Simulation summary

formula  space group  case  method  remark  lattice thermal conductivity in the c direction at room temperature [W/(m·K)]  measured
GaAl2N3  I4/mmm  -1.6% biaxial strain in the (001) plane  r2SCAN  doubtful  23.33  -
CuIn2AsTe2  I-4m2  -  r2SCAN  doubtful  6.771  -
Y4Cu4O4SSe3  P4mm  -  PBEsol  doubtful  0.802  -
2H-WSe2  -  -  r²SCAN+rVV10  doubtful  2.639  thermal conductivity = 2.45 W/(m K) (along c, 295 K, time-domain thermoreflectance)